Calculated properties

Calculations on NaSnAs (P63mc) with PET-MAD-S 1.6+D3(BJ) (machine-learned potential) yield a volume of 26.2 Å³/atom.
With MACE-MPA-0 (machine-learned potential), we obtain for Nb2Pd (C2/m) a volume of 17.0 Å³/atom.
Calculations on HfAgZn2 (Immm) with SOGGA yield a volume of 15.8 Å³/atom.
Calculations on V2NSb (P63/mmc) with optB88-vdW yield a volume of 14.0 Å³/atom.
Calculations on NiAu2CuSn2 (Immm) (+2.25% uniaxial strain along [001]) with DFT-PBEsol yield a volume of 17.4 Å³/atom.
With SevenNet-0 (machine-learned potential), we obtain for Ba2ScRuO6 (Fm-3m) (remark: not the ground state) a volume of 13.9 Å³/atom.
Calculations on InAlPSb (Pmm2) (biaxial ε∥ = -3%, (001) plane) with DFT-PBEsol yield a volume of 26.1 Å³/atom.
Calculations on NaPd3B (P6/mmm) with mBEEF yield a volume of 14.6 Å³/atom.
With DFT-PBEsol, we obtain for PbSn (Pmma) a volume of 38.0 Å³/atom.
With DFT (r2SCAN), we obtain for MoSi2C3 (P3m1) a volume of 11.2 Å³/atom.
With N12, we obtain for TiPdGe (P-62m) (-0.5% uniaxial strain along [11-20]) a volume of 15.1 Å³/atom. Experiment gives unstrained TiPdGe (P-62m) a volume of 15.52 Å³/atom (293 K, diffraction).
With DFT-PBEsol, we obtain for IrPdCuAl (F-43m) a volume of 13.2 Å³/atom.
With BLYP, we obtain for RbO (Immm) a volume of 24.4 Å³/atom.
With rVV10, we obtain for 2H-NbS2 (P63/mmc) (biaxial ε∥ = +2.4%, (0001) plane) a volume of 20.4 Å³/atom.
With r2SCAN+rVV10, we obtain for Sn2TiS3Se3 (P3m1) (pressurized to 1 GPa) a volume of 22.7 Å³/atom.
Calculations on In2SnI4 (C2/m) (pressurized to 1.5 GPa) with DFT-PBEsol yield a volume of 34.5 Å³/atom.
Calculations on ordered In0.8Al0.2Sb (R3m) with r2SCAN+SOC yield a volume of 34.0 Å³/atom.
Calculations on Tl2H2I3Br (Fmm2) (biaxial ε∥ = +1%, (001) plane) with HISS yield a volume of 33.7 Å³/atom.
Calculations on Ge4SiC3 (P3m1) with DFT (LDA) yield a volume of 13.9 Å³/atom.
With MACE-MPA-0 (machine-learned potential), we obtain for ZrNi6Al (P4/mmm) a volume of 12.3 Å³/atom.
Calculations on tetragonal rutile SnO2 with MACE-MPA-0+D3(BJ) (machine-learned potential) yield a volume of 12.3 Å³/atom. Experiment gives it a volume of 11.91 Å³/atom (diffraction).
With DFT (LDA), we obtain for CaPdF6 (Fm-3m) a volume of 16.9 Å³/atom. Experimentally, CaPdF6 (R-3) has a volume of 14.18 Å³/atom (diffraction).
With PET-OMAD-S (machine-learned potential), we obtain for TiNbNi2Zn2 (P-3m1) a volume of 13.2 Å³/atom.
Calculations on BaPb3O4 (I4mm) (uniaxial [100] strain of +1.5%) with r2SCAN+rVV10 yield a volume of 19.8 Å³/atom.